{"formula": "rhombohedral Cd2HfO6Pb", "sg": "R3", "xc": "r2SCAN", "atomic volume [Å³/atom]": 14}
{"formula": "monoclinic Ge3O12Te2", "sg": "P2_1/c", "xc": "HSE06", "atomic volume [Å³/atom]": 14}
{"formula": "tetragonal Ba4F2Nb10O17Zr2", "sg": "I4/mmm", "xc": "r2SCAN", "atomic volume [Å³/atom]": 14}
{"formula": "MnFe3Si2", "sg": "P-3m1", "xc": "r2SCAN", "atomic volume [Å³/atom]": 11}
{"formula": "orthorhombic Li2MgS4Si", "sg": "Pmn2_1", "xc": "r2SCAN", "atomic volume [Å³/atom]": 20}
{"formula": "trigonal CaGe2", "sg": "P-3m1", "xc": "r2SCAN", "atomic volume [Å³/atom]": 23}
{"formula": "tetragonal MgMo2O6", "sg": "P4_2/mnm", "xc": "r²SCAN+rVV10", "atomic volume [Å³/atom]": 11}
{"formula": "monoclinic AlGd2O10RbTa2", "sg": "P2_1/c", "xc": "r²SCAN+rVV10", "atomic volume [Å³/atom]": 13}
{"formula": "monoclinic GeMg2P4Sn", "sg": "Pc", "xc": "r²SCAN+rVV10", "atomic volume [Å³/atom]": 23}
{"formula": "triclinic Ba11Bi8O36PbW4", "sg": "P1", "xc": "r2SCAN", "atomic volume [Å³/atom]": 16}
{"formula": "monoclinic Ga12P11Sb", "sg": "Cm", "xc": "r²SCAN+rVV10", "atomic volume [Å³/atom]": 21}
{"formula": "epsilon-Fe2O3", "xc": "r²SCAN+U", "atomic volume [Å³/atom]": 11, "experiment": "volume = 10.56 Å³/atom (diffraction)"}